We ran r2SCAN on the orthorhombic PdNiSi₂ (100) surface (Pmn2₁) (5.1 Å film) and found that its density of states within about 0.2 eV of the Fermi level is 0.363 states/eV per atom.
When the (010) surface of Ga2AsP (Cm) (17.6 Å film) is calculated with PBE+D3(BJ) (remark: doubtful: it includes the strain energy of another functional's geometry), the surface energy is 0.84 J/m².
When a neutral Te antisite on the Ga site (TeGa) (site 2 of 2) in defect chalcopyrite CdGa₂Te₄ (I-4) (35-atom cell) is calculated with PBE, the net spin moment of the cell is 1 μB and the largest spin moment on one atom is 0.166 μB.
When the face-centered cubic Ti (001) surface (18.3 Å film) is calculated with PBE, the density of states within about 0.2 eV of the Fermi level is 1.832 states/eV per atom.
When Sb substituting for Mg (site 1 of 2) in MgZnO2 (P3m1) (1 in 8) is calculated with PBE+D3 (remark: doubtful: it includes the strain energy of another functional's geometry), the substitution energy is 5.44 eV.
When the cubic ordered Si₀.₅Sn₀.₅ (110) surface (F-43m) (8.5 Å film, hydrogen-capped) is calculated with LAK, the electron affinity is 3.06 eV.
We ran HSE06 on the (100) surface of rutile TiO2 (P42/mnm) (4.6 Å film) and found that its calculated band gap is 4.85 eV. Experimentally, bulk TiO2 (rutile, P42/mnm) has a band gap of 3.0 eV (direct).
We ran PBEsol on Zr substituting for W (next to 4 Mo and 4 W) in WMo (Pmmm) (6.25% Zr) and found that its lattice constant a is 3.154 Å, its lattice constant b is 4.452 Å, its lattice constant c is 8.921 Å, its mean distance from the doped site to its 8 nearest neighbours is 2.770 Å and its change in volume per atom is 0.789 %.
We ran PBEsol on the rocksalt ScN (001) surface (Fm-3m) (6.7 Å film) and found that its electron affinity is 3.48 eV.
We ran SevenNet-0 (machine-learned potential) on a Cd-on-Ga substitution (CdGa) in 2H β-GaSe (1 in 16) (remark: doubtful: it includes the strain energy of another functional's geometry) and found that its substitution energy is 0.94 eV.
We ran revPBE on rhombohedral YGaO₃ (R-3c) and found that its electron effective mass is 0.49 electron masses.
When body-centered cubic Ta is calculated with PBE, the volume is 18.3 Å³ per atom. In experiments on it, the volume is 18.06 Å³/atom (diffraction).